Simulation summary

PbGeTi2O6 in I4mm, -1% biaxial strain in the (001) plane
functional: PBE
a: 5.303 Å
c: 9.915 Å
crystal density: 5.617 g/cc
avg. NN distance rNN: 1.948 Å
minimum distance from Ti to its nearest neighbors: 1.718 Å
longest Ti bond length in the first coordination shell: 1.718 Å

InGa6Sb7 in R3m, ε_[11-20] = -2%, uniaxial
functional: PBE
a: 4.439 Å
c: 76.34 Å
crystal density: 5.370 g/cc
avg. NN distance rNN: 2.696 Å
minimum distance from Ga to its nearest neighbors: 2.683 Å
longest Ga bond length in the first coordination shell: 2.709 Å

CuGaSSe in Cc
functional: PBE
a: 7.807 Å
lattice constant b: 7.809 Å
c: 6.696 Å
crystal density: 4.869 g/cc
avg. NN distance rNN: 2.343 Å
conventional unit-cell parameter β: 125.3 degrees

VSn2S6 in P-3m1, ε_[0001] = -1.5%, uniaxial
functional: rev-vdW-DF2
a: 3.573 Å
c: 17.00 Å
crystal density: 4.246 g/cc
avg. NN distance rNN: 2.519 Å
minimum distance from Sn to its nearest neighbors: 2.562 Å
longest Sn bond length in the first coordination shell: 2.563 Å

In2Ga2AlN5 in R3m
functional: LDA
a: 3.059 Å
c: 37.78 Å
crystal density: 7.585 g/cc
avg. NN distance rNN: 2.146 Å
minimum distance from Ga to its nearest neighbors: 2.111 Å
longest Ga bond length in the first coordination shell: 2.144 Å

MgO, at a pressure of 9 GPa
functional: r2SCAN
a: 4.129 Å
crystal density: 3.803 g/cc
avg. NN distance rNN: 2.064 Å
minimum distance from O to its nearest neighbors: 2.064 Å
longest O bond length in the first coordination shell: 2.064 Å
volumetric strain: -4.636 %
observed: MgO (NaCl type, Fm-3m) at ambient pressure: a = 4.21 Å (273 K, regression of lattice parameter data, value at 0 C); MgO (periclase, Fm-3m) at ambient pressure: density = 3.6 g/cm³ (298 K)

Hf3P2S3 in P-62m, -4.5% isotropic strain within the (0001) plane
functional: PBE
a: 6.786 Å
c: 3.651 Å
crystal density: 7.909 g/cc
avg. NN distance rNN: 2.486 Å
minimum distance from Hf to its nearest neighbors: 2.397 Å
longest Hf bond length in the first coordination shell: 2.753 Å

ordered Cd0.25Zn0.75S0.75Se0.25 in R3m
functional: PBEsol
a: 7.854 Å
c: 9.573 Å
crystal density: 4.712 g/cc
avg. NN distance rNN: 2.371 Å
minimum distance from S to its nearest neighbors: 2.340 Å
longest S bond length in the first coordination shell: 2.502 Å

ordered CdSe0.5Te0.5 in R3m, +1% isotropic strain within the (0001) plane
functional: PBEsol
a: 4.495 Å
c: 21.61 Å
crystal density: 5.683 g/cc
avg. NN distance rNN: 2.690 Å
minimum distance from Cd to its nearest neighbors: 2.637 Å
longest Cd bond length in the first coordination shell: 2.813 Å

In3GaAsSb3 in Cm, -0.75% uniaxial strain along [100]
functional: PBEsol
a: 14.63 Å
lattice constant b: 4.468 Å
c: 7.765 Å
crystal density: 5.674 g/cc
avg. NN distance rNN: 2.645 Å
minimum distance from In to its nearest neighbors: 2.647 Å

Zr2MoN3 in Immm, at a pressure of 12 GPa
functional: r2SCAN
a: 3.128 Å
lattice constant b: 4.456 Å
c: 9.462 Å
crystal density: 8.070 g/cc
avg. NN distance rNN: 2.203 Å
average Zr-site bond length (6 nearest neighbors): 2.216 Å

Sr3Hf2SnO9 in P4/mmm, at 7.5 GPa
functional: r2SCAN
a: 4.045 Å
c: 12.09 Å
crystal density: 7.408 g/cc
avg. NN distance rNN: 2.181 Å
minimum distance from Sn to its nearest neighbors: 1.996 Å
longest Sn bond length in the first coordination shell: 2.023 Å

honeycomb Na2IrO3, ε_[100] = +1.5%, uniaxial
functional: PBE
a: 5.623 Å
lattice constant b: 9.519 Å
c: 5.629 Å
crystal density: 6.702 g/cc
avg. NN distance rNN: 2.143 Å
minimum distance from Ir to its nearest neighbors: 2.057 Å
observed: Na2IrO3 (monoclinic honeycomb, C2/m): a = 5.427, b = 9.395, c = 5.614 Å (single crystal, x-ray diffraction, on the paper's own axes)

Cd5ZnTe6 in P3m1, +2.25% isotropic strain within the (11-20) plane
functional: LDA
a: 4.532 Å
c: 22.68 Å
crystal density: 5.865 g/cc
avg. NN distance rNN: 2.754 Å
minimum distance from Zn to its nearest neighbors: 2.645 Å
longest Zn bond length in the first coordination shell: 2.740 Å

Ag5NiSn2 in Pm, +2.4% isotropic strain within the (100) plane
functional: PBEsol
a: 5.681 Å
lattice constant b: 4.753 Å
c: 10.39 Å
crystal density: 9.896 g/cc
avg. NN distance rNN: 2.782 Å
minimum distance from Ni to its nearest neighbors: 2.676 Å

Bi2Al4O9 in Pbam, +1% biaxial strain in the (001) plane
functional: PBEsol
a: 7.768 Å
lattice constant b: 8.231 Å
c: 5.681 Å
crystal density: 6.125 g/cc
avg. NN distance rNN: 1.861 Å
minimum distance from O to its nearest neighbors: 1.751 Å
observed: Bi2Al4O9 (Pbam): a = 7.713, b = 8.114, c = 5.691 Å (diffraction, on the paper's own axes); unstrained Bi2Al4O9 (Pbam): density = 6.22 g/cm³

Ta3V3GaGe in R3, at a pressure of 5 GPa
functional: PBEsol
a: 6.960 Å
c: 8.395 Å
crystal density: 11.86 g/cc
avg. NN distance rNN: 2.506 Å
minimum distance from Ga to its nearest neighbors: 2.713 Å
longest Ga bond length in the first coordination shell: 2.785 Å

Ti3VO8 in C2/m
functional: PBE
a: 9.260 Å
lattice constant b: 5.889 Å
c: 4.628 Å
crystal density: 4.244 g/cc
avg. NN distance rNN: 1.943 Å
conventional unit-cell parameter β: 90.29 degrees

ordered W0.5Mo0.5 in Cmmm, -1% isotropic strain within the (100) plane
functional: PBEsol
a: 3.165 Å
lattice constant b: 4.398 Å
c: 4.409 Å
crystal density: 15.14 g/cc
avg. NN distance rNN: 2.709 Å
minimum distance from W to its nearest neighbors: 2.709 Å

AlB5N6 in R32, ε_[11-20] = +0.8%, uniaxial
functional: PBE+D3(BJ)
a: 4.527 Å
c: 19.28 Å
crystal density: 2.390 g/cc
avg. NN distance rNN: 1.488 Å
minimum distance from B to its nearest neighbors: 1.413 Å
longest B bond length in the first coordination shell: 1.520 Å

RuCoPtSi6 in Imm2, -0.75% biaxial strain in the (100) plane
functional: PBE
a: 3.884 Å
lattice constant b: 6.135 Å
c: 10.88 Å
crystal density: 6.709 g/cc
avg. NN distance rNN: 2.336 Å
minimum distance from Co to its nearest neighbors: 2.300 Å

PbTa2O6 in Pnma, +0.8% uniaxial strain along [001]
functional: PBEsol
a: 11.03 Å
lattice constant b: 7.636 Å
c: 5.711 Å
crystal density: 9.186 g/cc
avg. NN distance rNN: 2.013 Å
minimum distance from Pb to its nearest neighbors: 2.551 Å

Mg14SiBi in Amm2, +0.75% isotropic strain within the (001) plane
functional: PBE
a: 10.30 Å
lattice constant b: 6.536 Å
c: 10.91 Å
crystal density: 2.611 g/cc
avg. NN distance rNN: 3.108 Å
minimum distance from Mg to its nearest neighbors: 3.037 Å

HInO2 in Pmn21, -2.4% isotropic strain within the (001) plane
functional: PBE
a: 3.257 Å
lattice constant b: 4.531 Å
c: 5.479 Å
crystal density: 6.072 g/cc
avg. NN distance rNN: 1.432 Å
minimum distance from H to its nearest neighbors: 1.055 Å
observed: HInO2 (Pmn21): a = 3.27, b = 4.56, c = 5.26 Å (diffraction, on the paper's own axes); unstrained HInO2 (Pmn21): density = 6.25 g/cm³ (X-ray density)